Computed values

[rev-vdW-DF2] δ-Sb2Te, +3% (0001) biaxial strain: atomic volume = 32.8 Å3/atom
[PET-MAD-S 1.6 (machine-learned potential)] SnN2 (tin nitride) (Pa-3, No. 205): atomic volume = 10.9 Å3/atom
[GGA-PBEsol] CuAgCl2 (copper silver chloride) (P-4m2, No. 115): atomic volume = 21.6 Å3/atom
[LDA] MgSnF6 (magnesium tin fluoride) (Fm-3m, No. 225): atomic volume = 14.8 Å3/atom
[r²SCAN] HfTaNbC3 (hafnium tantalum niobium carbide) (Imm2, No. 44), under uniaxial strain of -1% in the [100] direction: atomic volume = 11.5 Å3/atom
[MS1] GeSi2 (P-3m1, No. 164), 1 GPa: atomic volume = 20.6 Å3/atom
[rVV10] CaMgAsCl (R-3m): atomic volume = 24.7 Å3/atom
[PET-MAD-S 1.6 (machine-learned potential)] Al3As2Sb (P3m1, No. 156): atomic volume = 25.0 Å3/atom
[HSE06] La4Al2O (I4/mmm): atomic volume = 28.8 Å3/atom
[LAK] Ba-Ga compound BaGa2 (Fd-3m, No. 227): atomic volume = 26.6 Å3/atom
[rev-vdW-DF2] ZnHgTe2 (zinc mercury telluride) (P3m1, No. 156): atomic volume = 33.2 Å3/atom
[r²SCAN] Ba2Au4ZnGaIn2 (C222): atomic volume = 24.7 Å3/atom
[HSE06] Sc-Pd-Ag compound ScPdAg4 (F-43m, No. 216): atomic volume = 18.4 Å3/atom
[GGA-PBEsol] coesite (SiO2) (C2/c), +1.2% biaxial strain in the (100) plane: atomic volume = 11.8 Å3/atom [experimental value: unstrained SiO2 (C2/c): volume = 11.39 Å³/atom (diffraction)]
[optB86b-vdW] GaAlB2N4 (R3m, No. 160), 5 GPa: atomic volume = 8.3 Å3/atom
[SCAN] Ti-Ir-Mg-Al compound TiIrMgAl (F-43m, No. 216): atomic volume = 14.8 Å3/atom
[r²SCAN] Sc5CuS8 (scandium copper sulfide) (F-43m, No. 216): atomic volume = 21.1 Å3/atom
[PET-MAD-S 1.6+D3(BJ) (machine-learned potential)] Rb2PdC2 (P-3m1): atomic volume = 25.6 Å3/atom [experimental value: volume = 26.30 Å³/atom (diffraction)]
[BEEF-vdW] LiTlZrF6 (lithium thallium zirconium fluoride) (P312, No. 149), -1.5% (0001) biaxial strain: atomic volume = 18.2 Å3/atom
[GGA-PBEsol] RbScO2 (rubidium scandium oxide) (P63/mmc, No. 194), 3 GPa: atomic volume = 14.0 Å3/atom [experimental value: RbScO2 (P63/mmc) at ambient pressure: volume = 14.63 Å³/atom (diffraction)]
[MACE-MPA-0 (machine-learned potential)] KNaTl2O2 (potassium sodium thallium oxide) (Cm, No. 8): atomic volume = 23.1 Å3/atom
[LDA] 1T-NiTe2 (P-3m1, No. 164): atomic volume = 21.3 Å3/atom [experimental value: volume = 22.94 Å³/atom (diffraction)]
[HSE06] Y2GeSe (R-3m, No. 166): atomic volume = 25.0 Å3/atom
[MS0] Mo-Ta compound MoTa3 (Immm, No. 71), 8 GPa: atomic volume = 16.4 Å3/atom
[r²SCAN] MnGa2S2O2 (C2, No. 5) (remark: not the ground state): atomic volume = 17.0 Å3/atom
[GGA-PBEsol] Ta-Cu compound Ta5Cu (P4/mmm, No. 123): atomic volume = 16.6 Å3/atom
[PET-MAD-S 1.6 (machine-learned potential)] ScInGaN3 (scandium indium gallium nitride) (P3m1, No. 156), 3 GPa: atomic volume = 10.9 Å3/atom
[SCAN+rVV10] La-In-Cd compound La2InCd (P4/mmm, No. 123): atomic volume = 30.2 Å3/atom
[PET-OMat-S (machine-learned potential)] BiCuO4 (bismuth copper oxide) (Cmmm, No. 65), -1% (001) biaxial strain: atomic volume = 12.2 Å3/atom
[GGA-PBEsol] AlB4P5 (R3m, No. 160): atomic volume = 13.0 Å3/atom
[r²SCAN+D3(BJ)-ATM+SOC] Sr-Cd-Bi compound Sr2CdBi2 (Cmc21, No. 36): atomic volume = 34.9 Å3/atom
[Tersoff (force field)] zinc-blende SiGe (F-43m, No. 216): atomic volume = 21.3 Å3/atom